{"compound": "InGaZnO4", "space_group": "No. 160", "system": "Sc atom occupying a Ga lattice site, site fraction 1/7", "method": "RS-DDH", "calculated largest eigenvalue gap in the neighborhood of the Fermi level [eV]": 3.793, "calculated E_gap (HOMO-LUMO) [eV]": 3.793, "measured": "undoped InGaZnO4 (R-3m): band gap = 3.5 eV (single crystal)"}
{"compound": "Hf3PdNiAuAl3", "space_group": "P3", "system": "neutral Au-on-Al antisite, 27-atom cell", "method": "r2SCAN meta-GGA", "average outward movement of the atoms coordinating the defect site [Å]": 0.018, "greatest distance moved by any host atom [Å]": 0.216}
{"compound": "Zr2MoGe2", "space_group": "No. 127", "method": "r2SCAN meta-GGA", "ρ [g/cc]": 7.877, "average nearest-neighbor distance [Å]": 2.625, "a [Å]": 6.828, "cell parameter along the c axis [Å]": 3.831, "average distance between Zr and its 6 nearest neighbours [Å]": 2.791}
{"compound": "Na2NiVF7", "space_group": "No. 74", "system": "neutral F vacancy (next to 1 V), 44-atom supercell", "method": "HSE06 hybrid DFT", "remark": "not the ground state; doubtful", "calculated largest eigenvalue gap in the neighborhood of the Fermi level [eV]": 2.533}
{"compound": "GeSi3", "space_group": "No. 122", "method": "TASK", "calculated band gap [eV]": 1.01}
{"compound": "TiTa6Nb2", "space_group": "P-3m1", "system": "(11-20) surface, 9.2 Å film", "method": "r2SCAN meta-GGA", "average nearest-neighbor distance [Å]": 2.745, "slab thickness between the outermost nuclei [Å]": 6.829, "smallest interatomic separation [Å]": 2.714}
{"compound": "A15 V3Au", "system": "Al atom occupying a vanadium lattice site, site fraction 1/24", "method": "r2SCAN meta-GGA", "a [Å]": 4.845, "average distance from the dopant site to its 14 nearest neighbors [Å]": 2.836, "change in average atomic volume [%]": 0.275}
{"compound": "La5Ag2Sb", "space_group": "I4/mcm", "system": "Li substituting for Ag, 1 in 8", "method": "DFT (PBEsol)", "density of states within about 0.4 eV of the Fermi energy [states/eV per atom]": 1.298}
{"compound": "Li2NbF6", "space_group": "No. 162", "system": "(10-10) surface, 8.6 Å slab", "method": "r2SCAN meta-GGA", "average nearest-neighbor distance [Å]": 1.934, "slab thickness between the outermost nuclei [Å]": 6.994, "smallest interatomic separation [Å]": 1.853}
{"compound": "Fe2CoPt2Ni", "space_group": "No. 99", "method": "EAM (force field)", "elastic tensor component C44 [GPa]": 96.26, "ν_H": 0.373, "longitudinal wave speed c_L in a polycrystal [km s⁻¹]": 4.273, "polycrystalline transverse sound velocity [km s⁻¹]": 1.925, "Debye temperature Θ_D from the average sound velocity [K]": 280.9}
{"compound": "Ba8Bi5Se", "space_group": "No. 82", "system": "neutral Bi vacancy (site 2 of 2), 28-atom supercell", "method": "DFT (PBEsol)", "density of states within about 0.4 eV of the Fermi energy [states/eV per atom]": 0.142}
{"compound": "Zn2ZrGe2", "space_group": "No. 63", "system": "(110) surface, 11.2 Å slab", "method": "r²SCAN+D3(BJ)-ATM", "surface formation energy [J/m^2]": 1.54}
{"compound": "CdZnSSe", "space_group": "No. 160", "system": "neutral Zn vacancy (site 2 of 4), 48-atom supercell", "method": "r²SCAN+D3(BJ)", "remark": "doubtful: the moment doesn't fit the electron count, so bands are partly filled on this k-mesh", "calculated largest eigenvalue gap in the neighborhood of the Fermi level [eV]": 1.107, "calculated E_gap (HOMO-LUMO) [eV]": 0.000, "measured": "Cd0.5Zn0.5S0.5Se0.5 (wurtzite, P63mc): band gap = 2.43 eV (film, 300 K, optical transmission)"}
{"compound": "Ba2ZrS2Te2", "space_group": "No. 139", "system": "neutral Te self-interstitial, 35-atom cell, μ_i = μ_i(pure element)", "method": "MS1", "remark": "doubtful: it includes the strain energy of another functional's geometry", "formation energy [eV]": 1.54}
{"compound": "Mn3Fe4", "space_group": "No. 12", "system": "(110) surface, 3.8 Å slab", "method": "DFT (PBEsol)", "remark": "doubtful", "density of states within about 0.2 eV of the Fermi energy [states/eV per atom]": 1.289, "spin polarization P close to the Fermi level [%]": 0.37, "largest single-site spin moment (m_max) [Bohr magnetons]": 2.195}
{"compound": "stannite Cu2ZnGeS4", "space_group": "I-42m", "system": "In substituting for Zn, 1 in 5", "method": "HSE06 hybrid DFT", "remark": "doubtful: it includes the strain energy of another functional's geometry", "substitution energy E_sub [eV]": 1.90}